Computed values

## CsAg5Te3 [P4_2/mnm]
LAK results
lattice parameter a: 15.204 Å
c-axis lattice parameter: 4.743 Å
expt.: a = 14.672, c = 4.601 Å (diffraction)